CoPtNi2 [P4/mmm]
functional: SOGGA
magnetic moment: 0.91 Bohr magnetons per atom

CeRbS2 [R-3m]
functional: r2SCAN
magnetic moment: 0.25 Bohr magnetons per atom

CuFeC5N6O [I4mm], biaxially strained by +2.4% in the (001) plane
functional: r2SCAN
magnetic moment: 0.07 Bohr magnetons per atom

Fe3Ti2S4 [Cm]
functional: LDA
magnetic moment: 0.70 Bohr magnetons per atom

NiMnFe [I4mm], fixed FePdNi cell
functional: PBEsol+SOC
magnetic moment: 2.22 Bohr magnetons per atom

MnAu3S4 [I-42m]
functional: LDA
magnetic moment: 0.22 Bohr magnetons per atom

L21 GaMnCo2, +0.8% strain applied along the [110] axis
functional: LDA
magnetic moment: 1.02 Bohr magnetons per atom
expt.: unstrained GaMnCo2 (Fm-3m): saturation moment per atom 1.018 μB (single crystal, 5 K, SQUID magnetometry)

InMnVCl6 [P312]
functional: LDA+U
magnetic moment: 0.78 Bohr magnetons per atom

L12 Ni3Au
functional: PBEsol
magnetic moment: 0.41 Bohr magnetons per atom
expt.: Ni0.75Au0.25 (alloy, Fm-3m): saturation moment per atom 0.32 μB (quenched solid solution, from saturation magnetisation extrapolated to 0 K)

Mn2SrSb2 [P-3m1], biaxially strained by +2% in the (0001) plane
functional: PBEsol
remark: not the ground state
magnetic moment: 1.42 Bohr magnetons per atom

Sn8CoMn3 [P422]
functional: optB86b-vdW
magnetic moment: 0.17 Bohr magnetons per atom

ordered TiZn0.75Hg0.25 [I4/mmm]
functional: r2SCAN
magnetic moment: 0.46 Bohr magnetons per atom

PtCo2Fe [P4/mmm]
functional: LDA
magnetic moment: 1.56 Bohr magnetons per atom

AuMnO2 [C2/m]
functional: LDA
remark: not the ground state
magnetic moment: 0.98 Bohr magnetons per atom

CoCu8 [I4/mmm], fixed Cu8Al cell
functional: optPBE-vdW
magnetic moment: 0.15 Bohr magnetons per atom

SnMnLi2Se4 [I-4], biaxially strained by -3% in the (001) plane
functional: SCAN
magnetic moment: 0.00 Bohr magnetons per atom

Rh2FeNb3 [P4/mmm]
functional: optB88-vdW
magnetic moment: 0.09 Bohr magnetons per atom

VZnCaO4 [Imma]
functional: HSE06
magnetic moment: 0.14 Bohr magnetons per atom

FeIr5 [Cmmm], +2.4% uniaxial strain along [100], other dimensions held
functional: r2SCAN
magnetic moment: 0.00 Bohr magnetons per atom

CoNi2In2 [P3m1]
functional: WC
magnetic moment: 0.26 Bohr magnetons per atom

FeCuSrB2 [I-4m2]
functional: HISS
magnetic moment: 0.48 Bohr magnetons per atom

ilmenite-type NiMnO3, biaxially strained by -2% in the (0001) plane
functional: PBEsol
magnetic moment: 0.20 Bohr magnetons per atom
expt.: unstrained NiMnO3 (R-3): saturation moment per atom 0.152 μB (0 K)

Zn3V [Cmcm]
functional: TM
magnetic moment: 0.22 Bohr magnetons per atom

ZnVSrF6 [P312]
functional: HSE06
magnetic moment: 0.33 Bohr magnetons per atom

Fe3CrZr2 [R-3m]
functional: SOGGA
remark: not the ground state
magnetic moment: 0.29 Bohr magnetons per atom

CuPdPtCr [F222]
functional: HSE06
magnetic moment: 0.84 Bohr magnetons per atom

AlCo2Ge [P4/mmm], fixed Co2AlSi cell
functional: PBEsol+SOC
magnetic moment: 0.28 Bohr magnetons per atom

Pb2Fe [I4/mcm]
functional: HSE06
magnetic moment: 1.00 Bohr magnetons per atom

Co4Ru2ScZrC2 [I4/mmm]
functional: r2SCAN+rVV10
magnetic moment: 0.27 Bohr magnetons per atom

MoI3 [C2/m]
functional: rev-vdW-DF2
magnetic moment: 0.00 Bohr magnetons per atom

VHfBr6 [P-31m]
functional: rVV10
magnetic moment: 0.00 Bohr magnetons per atom

SmAs2O4Br [P4/mmm]
functional: HISS
magnetic moment: 0.62 Bohr magnetons per atom